According to GFN1-xTB (tight binding), monoclinic ordered Ge0.3Si0.7 (Cm, no. 8) has a K0 of 81 GPa.
According to DFT (PBE), tetragonal ordered Sc0.5Al0.5N (P4/mmm, no. 123) (biaxially strained by +2% in the (001) plane) (remark: doubtful) has a lowest ω_opt(Γ) (< 0 if imaginary) of -95.73 cm⁻¹ and an average high-frequency dielectric constant of 8.943.
According to DFT (PBE), ZrTi3O8 (C222) (+1.5% uniaxial strain along [010]) has a V/N of 12.5 Å³/atom.
At the PET-MAD-S 1.6 (machine-learned potential) level, trigonal Mg2HgSTe2 (P3m1, no. 156) shows a K0 of 42 GPa.
According to DFT (r2SCAN), fcc palladium hydride (biaxially strained by +1.6% in the (001) plane) has a V/N of 8.7 Å³/atom. Experiment gives unstrained PdH (Fm-3m) a volume of 8.12 Å³/atom (diffraction).
According to DFT (PBE), α-quartz silica (remark: doubtful: it includes the strain energy of another functional's geometry) has a relative total energy (Cmce phase taken as zero) of -3.58 meV per atom.
According to optB88-vdW, K3NaTe2O6 (P-3) has an effective mass of electrons of 1.20 mₑ.
At the DFT (PBE) level, LiOsCa2O6 (Fm-3m) (at 3 GPa) shows a lattice parameter along the a axis of 7.648 Å, a crystal density of 5.543 g/cm^3, a nearest-neighbor distance averaged over all atoms of 2.048 Å, a distance from calcium to the closest atom in its first coordination shell of 2.704 Å, a maximum distance from Ca to its first-shell neighbors of 2.704 Å and a relative volume change of -2.710 %.
At the DFT (PBE) level, rhombohedral AgHF2 (silver bifluoride) (R-3m, no. 166) shows an effective mass of electrons of 0.58 mₑ.
At the DFT (r2SCAN) level, alpha-iron (external pressure of 2 GPa) shows a K0 of 190 GPa. Experimentally, Fe (bcc, Im-3m) at ambient pressure has a bulk modulus of 160 GPa.
According to DFT (PBE), tetragonal WGeSi (I4mm, no. 107) has a ΔHf of -0.10 eV atom⁻¹.
According to DFT (LDA), cubic tricopper arsenide (under uniaxial strain of -0.75% in the [001] direction) has a calculated band gap of 0.00 eV.
According to DFT (PBE), orthorhombic KHg2 (Imma, no. 74) (under uniaxial strain of -2.4% in the [100] direction) has a V/N of 34.3 Å³/atom. Experiment gives unstrained KHg2 (Imma) a volume of 30.55 Å³/atom (diffraction).
According to PBE+D3(BJ), hcp silver has a density of states N(E) averaged over approximately EF ± 0.2 eV of 0.290 states/eV per atom and a mean Fermi speed of 12.50 10⁵ m/s.
According to DFT (PBE), La3PbC (Pm-3m) has a density of states N(E) averaged over approximately EF ± 0.2 eV of 0.538 states/eV per atom, an arithmetic mean of the Voigt and Reuss shear moduli of 38.91 GPa, an isotropic Young's modulus in the Voigt–Reuss–Hill (VRH) scheme of 96.08 GPa, a second-order elastic constant C11 of 119.9 GPa, a second-order elastic constant C12 of 30.59 GPa and a second-order elastic constant C44 of 35.48 GPa.
At the SevenNet-0 (machine-learned potential) level, wurtzite magnesium oxide (constrained to the ZnO lattice) shows a K0 of 105 GPa. Experiment gives MgO (phase not stated) a bulk modulus of 156 GPa (isothermal, Murnaghan fit to 94.1 GPa, diamond anvil compression).
According to DFT (PBEsol), Mg2InAl3O8 (Cm) has a direction-averaged hole mass mh (harmonic mean) of 3.735 mₑ.
According to optB86b-vdW, hexagonal MoVS2Te2 (P-6m2, no. 187) has a density of states N(E) averaged over approximately EF ± 0.2 eV of 0.434 states/eV per atom, a spin polarisation of the electronic states near the Fermi level of -30.39 % and a largest atomic spin magnetic moment of 0.694 μ_B.
According to PBE+D3, HgInAlTe4 (I-4) (-1.2% uniaxial strain along [110]) has a calculated smallest direct gap of 1.113 eV.
At the rev-vdW-DF2 level, rhombohedral PbSnCTe (R3m, no. 160) (under uniaxial strain of +1% in the [11-20] direction) shows an average lateral strain of -0.346 %.
At the GFN1-xTB (tight binding) level, MoPtS4 (C2/m) (remark: doubtful: it relaxed to a cell whose proportions differ from the given one's by over 8%; without LO-TO splitting) shows a highest phonon wavenumber at q = 0 (without LO–TO splitting) of 311 cm⁻¹.
At the DFT (r2SCAN) level, trigonal TaBiI (P3m1, no. 156) shows a density of states N(E) averaged over approximately EF ± 0.2 eV of 0.681 states/eV per atom and a mean Fermi speed of 4.184 10⁵ m/s.
At the PET-MAD-S 1.6 (machine-learned potential) level, rhombohedral Al4Zr2C5 (R-3m, no. 166) (+1.5% biaxial strain in (0001), no Poisson relaxation) shows an E_strained − E_unstrained of 7.783 meV per atom and an avg. in-plane stress (+ = tension) of 6.674 GPa.
According to CHGNet 0.3.0 (machine-learned potential), cubic perovskite SRO has a V/N of 12.6 Å³/atom. In the lab, SrRuO3 (Pnma) shows a volume of 12.08 Å³/atom (diffraction).
According to MACE-MPA-0 (machine-learned potential), L12 TaRh3 has a ΔHf of -0.61 eV atom⁻¹.
At the DFT (PBEsol) level, LiOsO3 (R-3c) (+3% biaxial strain in the (10-10) plane, other dimensions held) shows a density of states N(E) averaged over approximately EF ± 0.2 eV of 0.610 states/eV per atom, an E_strained − E_unstrained of 21.77 meV per atom and an avg. in-plane stress (+ = tension) of 11.28 GPa.
According to GFN1-xTB (tight binding), rhombohedral Ga2Al3P3As2 (R3m, no. 160) (under uniaxial strain of +1.5% in the [0001] direction) has an E_strained − E_unstrained of 1.697 meV per atom and an applied uniaxial stress (σ > 0 for tension) of 1.631 GPa.
At the DFT (LDA) level, monoclinic ordered Ta0.5Nb0.5Al3 (C2/m, no. 12) shows a density of states N(E) averaged over approximately EF ± 0.4 eV of 0.169 states/eV per atom.
According to hybrid DFT (HSE06), a two-dimensional structure of PtSe2 (platinum diselenide) (uniaxial strain of +2.4% in the sheet plane, transverse to the shortest primitive vector, no Poisson relaxation) has an EA of 4.27 eV.
At the DFT (PBE) level, trigonal Ta2NbCrN4 (P3m1, no. 156) (-2.25% biaxial strain in (11-20), no Poisson relaxation) shows a net magnetic moment μ of 0.14 μB per atom.
According to SevenNet-0 (machine-learned potential), rhombohedral MgAg (R-3m, no. 166) has a Debye temperature ΘD from the average sound velocity of 215.8 K.
According to SevenNet-l3i5 (machine-learned potential), tetragonal LiPb2LaTi4O12 (I4/mmm, no. 139) has a ΔHf of -2.64 eV atom⁻¹.